{"compound": "rhombohedral GaCuTe2", "space_group": "R3m", "method": "PBEsol", "a [Å]": 4.251, "lattice parameter c [Å]": 20.63}
{"compound": "tetragonal Ni2YB2C", "space_group": "I4/mmm", "method": "RPBE", "near-Fermi-level density of states (DOS, window half-width ≈ 0.2 eV) [states/eV per atom]": 0.498}
{"compound": "trigonal MnV2", "space_group": "P-3m1", "system": "(0001) facet, 13.0-Å-thick slab", "method": "PBE", "remark": "doubtful", "mean nearest-neighbour (NN) spacing [Å]": 2.456, "z_max − z_min of the slab's atomic positions [Å]": 11.76, "minimum interatomic distance [Å]": 2.421}
{"compound": "orthorhombic MoW2TaS8", "space_group": "Pmm2", "system": "point defect Fe_Mo, 1/4 substitution", "method": "PBE+D3(BJ)", "a [Å]": 3.193, "cell length b [Å]": 11.93, "lattice parameter c [Å]": 5.521, "mean dopant-site bond length (CN = 6) [Å]": 2.305, "ΔV/V (per-atom volumes) [%]": -0.792}
{"compound": "Sn2S3Se", "space_group": "Imm2", "method": "PBE0", "calculated largest energy gap near the Fermi level [eV]": 2.064, "calculated HOMO-LUMO gap [eV]": 2.064}
{"compound": "orthorhombic CdCaSSe", "space_group": "Pmm2", "system": "point defect Ga_Cd, 25% Ga doping", "method": "PBE", "remark": "doubtful", "total spin magnetic moment of the cell [μ_B]": 0.183, "largest local magnetic moment (spin contribution) [μ_B]": 0.033}
{"compound": "monoclinic ordered SnS1.4Se0.6", "space_group": "Cm", "system": "atomically thin sheet, number of layers: 1", "method": "PET-OMAD-S+D3(BJ) (machine-learned potential)", "energy of cleavage [J/m²]": 0.51}
{"compound": "monoclinic Al2GaPAs2", "space_group": "Cm", "method": "PET-OMAD-S (machine-learned potential)", "bulk modulus K [GPa]": 71}
{"compound": "IrTe2", "space_group": "C2/m", "method": "r2SCAN", "near-Fermi-level density of states (DOS, window half-width ≈ 0.2 eV) [states/eV per atom]": 0.176}
{"compound": "monoclinic NiIrRu2Si8", "space_group": "P2/m", "method": "PBEsol", "near-Fermi-level density of states (DOS, window half-width ≈ 0.4 eV) [states/eV per atom]": 0.422}
{"compound": "tetragonal ordered PbZr0.5Hf0.5O3", "space_group": "I4/m", "method": "HSE06@PBE", "calculated band-gap energy [eV]": 3.14}
{"compound": "rhombohedral ordered Ge0.1Si0.9", "space_group": "R3m", "method": "MS2", "calculated largest energy gap near the Fermi level [eV]": 0.982, "calculated HOMO-LUMO gap [eV]": 0.982}
{"compound": "BaSnF4", "space_group": "P4/nmm", "method": "PET-MAD-S 1.6+D3(BJ) (machine-learned potential)", "heat of formation [eV per atom]": -3.40}
{"compound": "trigonal TiSiCSn", "space_group": "P3m1", "method": "r2SCAN", "remark": "doubtful", "heat of formation [eV per atom]": 0.62}
{"compound": "orthorhombic Sn2SiGe3", "space_group": "Imm2", "system": "(100) facet, H-capped slab of thickness 8.3 Å", "method": "PBEsol", "slab thickness between the outermost non-H nuclei [Å]": 6.348, "minimum pair distance r_min (H atoms omitted) [Å]": 2.391}
{"compound": "dhcp Ag", "method": "PBEsol", "a [Å]": 2.852, "lattice parameter c [Å]": 9.443, "mass density [g/cc]": 10.77, "mean nearest-neighbour (NN) spacing [Å]": 2.852, "minimum interatomic distance [Å]": 2.852, "measured": "a = 2.886, c = 10 Å (diffraction); Ag (cubic close-packed, Fm-3m): density 10.5 g/cm³"}
{"compound": "orthorhombic EuSrSi2Ge2", "space_group": "Imm2", "method": "PBEsol", "calculated band-gap energy [eV]": 0.00}
{"compound": "tetragonal Rh2ZnTi", "space_group": "P4/mmm", "method": "PBE", "atomic volume [Å^3/atom]": 14.2}
{"compound": "rhombohedral YTlS2", "space_group": "R-3m", "system": "(11-20) facet, 5.9-Å-thick slab", "method": "LDA", "remark": "doubtful: it includes the strain energy of another functional's geometry", "surface energy per unit area [J/m²]": 0.92}
{"compound": "W2MoS3Te3", "system": "atomically thin sheet", "method": "PET-OMAD-S (machine-learned potential)", "heat of formation [eV per atom]": -0.45}
{"compound": "tetragonal CsO2", "space_group": "I4/mmm", "system": "(100) surface, 11.2 Å film", "method": "PBE+D3", "surface energy per unit area [J/m²]": 0.31}
{"compound": "vacancy-ordered double perovskite Rb2TeCl6", "space_group": "Fm-3m", "method": "PBE", "a [Å]": 10.48, "measured": "a = 10.233 Å (K2PtCl6 type, single crystal, Weissenberg and precession X-ray)"}
{"compound": "beta-Sn3N4", "system": "(0001) facet, 6.9-Å-thick slab", "method": "PBE", "EA [eV]": 5.54}
{"compound": "tetragonal ordered Hf0.5Zr0.5SiO4", "space_group": "I-4m2", "system": "point defect Ga_Si (site 1 of 2), 1/6 substitution", "method": "SevenNet-0 (machine-learned potential)", "substitutional energy [eV]": 5.36}
{"compound": "corundum-type Ga2O3", "system": "(0001) facet, 4.5-Å-thick slab", "method": "PBE", "remark": "doubtful: it includes the strain energy of another functional's geometry", "surface energy per unit area [J/m²]": 1.15}
{"compound": "zinc-blende GaP", "space_group": "F-43m", "system": "(110) surface, 13.5 Å film", "method": "PBEsol", "EA [eV]": 4.45, "measured": "electron affinity 3.74 eV ((110) face, photoemission ionisation energy less the band gap)"}
{"compound": "monoclinic SnTiHf2O8", "space_group": "P2", "method": "PBE", "mass density [g/cc]": 6.596, "mean nearest-neighbour (NN) spacing [Å]": 2.019, "a [Å]": 5.584, "cell length b [Å]": 5.589, "lattice parameter c [Å]": 5.946, "lattice angle β of the conventional cell [degrees]": 117.9}
{"compound": "orthorhombic SnHfO4", "space_group": "Cmmm", "method": "PBE", "atomic volume [Å^3/atom]": 12.7}
{"compound": "trigonal W2C", "space_group": "P-31m", "system": "point defect Cl_C (site 1 of 2), 1/9 substitution", "method": "PBEsol", "substitutional energy [eV]": 5.55}
{"compound": "trigonal ordered Ga0.5Al0.5As", "space_group": "P3m1", "system": "(11-20) facet, 6.0-Å-thick slab", "method": "PET-OMat-S (machine-learned potential)", "surface energy per unit area [J/m²]": 0.59}
{"compound": "orthorhombic TaTiGe2Si2", "space_group": "F222", "system": "(110) facet, 6.3-Å-thick slab", "method": "PBEsol", "surface energy per unit area [J/m²]": 1.97}
{"compound": "orthorhombic Ta2NbSi6", "space_group": "C222", "method": "WC", "near-Fermi-level density of states (DOS, window half-width ≈ 0.4 eV) [states/eV per atom]": 0.309}